Cd4SiS6 (Cc): theory against experiment

Density. Calculations give 4.484 g/cm³ with GGA-PBEsol, 4.34 g/cm³ with r2SCANh, 4.42 g/cm³ with r2SCAN+rVV10, 4.32 g/cm³ with r²SCAN and 4.27 g/cm³ with HSE. Measurements give 4.446 g/cm³ (monoclinic, calculated from lattice parameters), 4.41 g/cm³ (monoclinic, direct density measurement) and 4.422 g/cm³ (monoclinic, calculated from X-ray cell).

Band gap. Calculations give 1.97 eV with r2SCAN+rVV10, 3.01 eV with GLLB-SC, 2.60 eV with r2SCANh, 2.69 eV with HSE06+D3(BJ), 3.00 eV with mBJ, 1.43 eV with GGA-PBEsol, 1.55 eV with AM05, 1.56 eV with PBE+D4, 1.56 eV with PW91, 1.32 eV with LDA, 1.97 eV with r²SCAN, 1.49 eV with vdW-DF-cx, 2.56 eV with HSE and 1.38 eV with GGA-PBE. Measurements give 2.75 eV (monoclinic).

Volume. Calculations give 22.87 Å³/atom with r2SCAN+rVV10, 23.33 Å³/atom with r2SCANh, 22.86 Å³/atom with PET-OMat-S+D3(BJ) (machine-learned potential), 24.26 Å³/atom with PET-OMat-S (machine-learned potential), 22.98 Å³/atom with AM05, 24.28 Å³/atom with GGA-PBE, 22.55 Å³/atom with GGA-PBEsol, 24.23 Å³/atom with SevenNet-l3i5 (machine-learned potential), 23.68 Å³/atom with HSE, 24.24 Å³/atom with SevenNet-0 (machine-learned potential) and 23.39 Å³/atom with r²SCAN. Experiment gives 22.78 Å³/atom (diffraction).